DFT results

CrYB4 (Pbam), spin-unpolarized by r2SCAN+rVV10 -> formation energy from the elements -0.7 eV per atom
AlBe4Pt (F-43m) by r2SCAN meta-GGA -> shear modulus G 141 GPa, elastic modulus 330 GPa
Pt3Co13 (Amm2), double counting: fixed, kelvin: 600 by r2SCAN+DMFT at 600 K with a fixed double counting -> magnetic-ion contribution to the states at the poorer edge of the DMFT gap (0 if there is no gap or a wide band sets it) 0.00 %
ZnIr4Sc3 (P4/mmm) by r2SCAN meta-GGA -> D_calc 12.76 g cm⁻³, energy relative to competing phases 3 meV atom⁻¹, cohesive energy 6.17 eV per atom, N(E_F) 0.26 per eV per atom
CsClO3 (caesium chlorate) (R3m) by HSE06 hybrid DFT -> computed minimum direct band gap 6.98 eV
wurtzite mercury(II) selenide (P63mc) by DFT (PBEsol) -> shear modulus G 14 GPa, elastic modulus 38 GPa [measured: HgSe (F-43m): shear modulus 14.8 GPa (isotropic average of measured elastic constants)]
C12TeF10 (P21) by r2SCAN+D4 -> bulk elastic modulus 10 GPa
Mg3SrSi4O12 (C2) by HSE06 hybrid DFT -> computed bandgap 6.5 eV
Pd5Mg2 (C2/c) by r2SCAN meta-GGA -> shear modulus G 45 GPa, elastic modulus 121 GPa
(001) GaHg2CuS4 surface (I-42m) by r2SCAN meta-GGA -> VBM depth below vacuum 5.1 eV
InNbO3 (R-3) by r2SCAN meta-GGA -> formation energy from the elements -2.3 eV per atom
TiAsTe (Immm) by r2SCAN+rVV10 -> bulk elastic modulus 92 GPa